Simulation summary

1. WMoSi2C4 in P3m1: optB88-vdW volume 12 Å^3/atom
2. Pd5Zn2Cu in I4/mmm, keeping the Pd5Au2Cu lattice: r²SCAN phonon resistivity ρph perpendicular to c at T = 300 K 14.77 μΩ cm, c-axis ρe-ph at 300 K 17.02 μΩ cm, λe-ph 0.386, electron mean free path (EMFP) at 300 K 7.372 nm
3. FrZnI3 in P6_3/mmc: GGA-PBEsol mean clamped-ion dielectric constant 4.488, directionally averaged long-wavelength refractive index 2.119
4. MgGa3 in I4/mmm: HSE volume 18 Å^3/atom
5. HgGaAlTe3Se in P1: GGA-PBEsol direction-averaged hole mass mh (harmonic mean) 0.196 m_e, Hill-averaged shear modulus GH 17.93 GPa, E_Hill 45.25 GPa, highest phonon frequency at q = 0 for the cell used in the calculation 334.0 cm-1, VRH Poisson's ratio 0.262, speed of sound (longitudinal, polycrystalline) 3.039 km s⁻¹
6. Au3VTe4 in P-43m: HISS compression modulus 29 GPa
7. BaPdGe3 in I4mm, uniaxial strain ε = -1% along [110]: r²SCAN unit-cell parameter a 4.573 Å, length of lattice vector c 10.39 Å, density 7.057 g/cc, average nearest-neighbour interatomic distance 2.725 Å, shortest Ge–neighbor distance in the first coordination shell 2.541 Å, maximum distance from Ge to its first-shell neighbors 2.721 Å; vs measured: unstrained BaPdGe3 (I4mm): a = 4.551 Å (single crystal, single-crystal X-ray diffraction)
8. α-quartz germanium(IV) oxide: HSE computed minimum direct energy gap 5.540 eV; vs measured: band gap 6.6 eV (hexagonal, quartz type)
9. NaLiZrSe3 in C2/m, ε_biax = +1.6% in the (001) plane: HSE computed minimum direct energy gap 2.197 eV, E(ε) − E(0) 3.284 meV per atom, mean in-plane normal stress in the tension-positive convention 1.436 GPa
10. Ti4Ir in I4/m: GGA-PBEsol (remark: without LO-TO splitting) highest Γ-point phonon frequency 282 cm-1
11. Sr2HgO3 in R-3m: GGA-PBEsol ΔEf -2.1 eV per atom
12. Cu2InGaTe4 in I-4, +2.25% biaxial strain in the (110) plane: HSE volume 30 Å^3/atom
13. NaGaSnS4 in I-4: PET-OMAD-S (machine-learned potential) minimum optical phonon frequency ω_min at the Γ point (imaginary modes negative) 70.88 cm-1
14. Cd2Hg2STe3 in Pmm2: GGA-PBEsol ΔEf -0.3 eV per atom
15. Li2Ga2S3Se in C2, [001]–[010] shear strain: +4.5%: r²SCAN average nearest-neighbour interatomic distance 2.330 Å, shortest Se–neighbor distance in the first coordination shell 2.391 Å, maximum distance from Se to its first-shell neighbors 2.554 Å
16. KBiS2 (potassium bismuth disulfide) in P-3m1: BEEF-vdW ΔEf -0.9 eV per atom
17. RbIrS2 in R-3m: r²SCAN me* 0.39 m_e
18. MgZnPbSnS4 in P2/m: PBEsol0 computed energy gap 1.0 eV
19. L12 TiCo3 in Pm-3m, ε_biax = -2.4% in the (110) plane: GGA-PBEsol (remark: doubtful: the cells may be in different spin or electronic states, so their differences needn't come from the stated change) minimum optical phonon frequency ω_min at the Γ point (imaginary modes negative) 199.7 cm-1
20. MoNb2Si2 in P4/mbm: r²SCAN density 7.325 g/cc, average nearest-neighbour interatomic distance 2.512 Å, unit-cell parameter a 6.587 Å, length of lattice vector c 3.531 Å, average Mo-site bond length (4 nearest neighbors) 2.584 Å
21. hexagonal close-packed elemental rhodium, external pressure of 8 GPa: MN15-L (remark: doubtful) average electron speed at the Fermi level 4.054 10⁵ m/s
22. LiNbO3-type lithium metatantalate, ε = +3% along [0001], all other strain components zero: r²SCAN minimum optical phonon frequency ω_min at the Γ point (imaginary modes negative) 144.0 cm-1
23. SrZn5 in P6/mmm: AM05 ΔEf -0.2 eV per atom
24. CaAuO2 in C2/m, keeping the SrAuO2 lattice: GGA-PBEsol total (electronic + ionic) dielectric constant 27
25. AgCuAsO4 in I-4: r²SCAN ΔEf -0.9 eV per atom
26. chalcopyrite silver gallium disulfide: HSE unit-cell parameter a 5.770 Å, density 4.609 g/cc, average nearest-neighbour interatomic distance 2.361 Å, shortest Ag–neighbor distance in the first coordination shell 2.570 Å, maximum distance from Ag to its first-shell neighbors 2.570 Å; vs measured: a = 5.757 Å, density 4.72 g/cm³ (chalcopyrite, X-ray)
27. In2Ga2SSe3 in Cm: DFT-LDA me* 0.10 m_e
28. Rb2AgTlI4 in P2/m, on the lattice of Rb2KTlI4: HSE minimum optical phonon frequency ω_min at the Γ point (imaginary modes negative) -34.77 cm-1
29. HfO2 (hafnium(IV) oxide) in Pmn2_1: r²SCAN minimum optical phonon frequency ω_min at the Γ point (imaginary modes negative) 117.1 cm-1, mean clamped-ion dielectric constant 4.690, directionally averaged long-wavelength refractive index 2.166; vs measured: HfO2 (phase not stated): electronic permittivity 4 (from refractive index squared), refractive index 1.95 (infrared)
30. Cd5SnS5Te in P3m1: HSE elastic constant C44 1.55 GPa, VRH Poisson's ratio 0.439, speed of sound (longitudinal, polycrystalline) 3.665 km s⁻¹, polycrystalline transverse sound velocity 1.210 km s⁻¹, Debye temperature from elastic constants 145.2 K
31. ZrSnTaSe4Te2 in Cm: BEEF-vdW average DOS within approximately ±0.4 eV of the Fermi level 0.350 states/eV per atom
32. InCu3 in P-6m2: r²SCAN (remark: doubtful) average DOS within approximately ±0.2 eV of the Fermi level 0.250 states/eV per atom